Calculations on Ga3AlAs4 (space group P3m1, No. 156) with GFN1-xTB (tight binding) yield a V/N of 23.4 A^3/atom. Calculations on LiBiTeO6 (space group Imma) (+0.5% biaxial strain in the (001) plane) with r²SCAN yield a V/N of 15.5 A^3/atom. Calculations on Sr2ZrTiO6 (space group P4/mbm, No. 127) with MACE-MPA-0 (machine-learned potential) yield a V/N of 13.3 A^3/atom. With PBE+D3(BJ), we obtain for Zr4S3Se4Te (space group Cm, No. 8) a V/N of 24.0 A^3/atom. Calculations on wurtzite SiGe (space group P63mc, No. 186) with WC yield a V/N of 21.4 A^3/atom. With MACE-MPA-0+D3(BJ) (machine-learned potential), we obtain for germanium (space group I4/mmm, No. 139) a V/N of 24.4 A^3/atom. Experiment gives Ge (Fd-3m) a volume of 22.63 Å³/atom (298 K, diffraction). Calculations on NaScSn2O6 (space group C2/m, No. 12) with MACE-MPA-0 (machine-learned potential) yield a V/N of 14.7 A^3/atom. With optB88-vdW, we obtain for Cu2CdSnO4 (space group I4mm, No. 107) (at 15 GPa) a V/N of 11.3 A^3/atom. With MACE-MPA-0+D3(BJ) (machine-learned potential), we obtain for Sn4GeSe10 (space group P-3m1, No. 164) a V/N of 24.9 A^3/atom. With r²SCAN, we obtain for zinc(II) oxide a V/N of 11.9 A^3/atom. As measured, it has a volume of 11.90 Å³/atom (293 K, diffraction). Calculations on yttrium hexaboride (space group Pm-3m, No. 221) with BLYP yield a V/N of 10.0 A^3/atom. With PBE+D3(BJ), we obtain for Hf3ZrSe8 (space group C2/m, No. 12) (-1% biaxial strain in the (100) plane) a V/N of 23.9 A^3/atom. Calculations on Hf2TiIrSi4 (space group Pm) with PET-OMAD-S (machine-learned potential) yield a V/N of 15.3 A^3/atom. Calculations on Ga5N2As3 (space group Imm2) (at 6 GPa) with PET-MAD-S 1.6 (machine-learned potential) yield a V/N of 16.5 A^3/atom. Calculations on Ba3HfNb2O9 (space group P4/mmm, No. 123) with GGA-PBE yield a V/N of 14.2 A^3/atom. Calculations on ZrVC2 (space group R-3m) (-3.6% uniaxial strain along [11-20]) with DFT-LDA yield a V/N of 10.3 A^3/atom.